DFT results

* Ge3Sb4 (P31c): DFT (r2SCAN) (remark: without LO-TO splitting) highest Γ-point phonon frequency 215 1/cm
* BaSrTiRuO6 (P4mm): DFT (LDA) (remark: doubtful) maximum spin magnetic moment on a single atom 0.001 μ_B
* ZnGeN2 (#156), under biaxial strain of +0.75% in the (0001) plane: DFT-PBEsol lowest optical-branch frequency at the BZ center (negative for an imaginary mode) 118.7 1/cm
* zinc blende ZnTe: DFT-PBE (remark: doubtful) average high-frequency dielectric constant 9.126; vs experiment: electronic permittivity 7.28
* MgHf2O5 (#63): DFT-PBE computed direct gap E_g,dir 4.853 eV
* CsRbCu2Hf2N4 (#121), (001) plane strained biaxially by +1.5%, remaining dimensions unchanged: HSEsol computed electronic band gap 1.02 eV
* InPNi2O6 (#146): CHGNet 0.3.0 (machine-learned potential) volume per atom 10.0 Å³/atom
* ordered AlP0.25As0.75 (#8), lattice fixed to that of Ga4PAs3: GFN1-xTB (tight binding) (remark: without LO-TO splitting) highest Γ-point phonon frequency 332 1/cm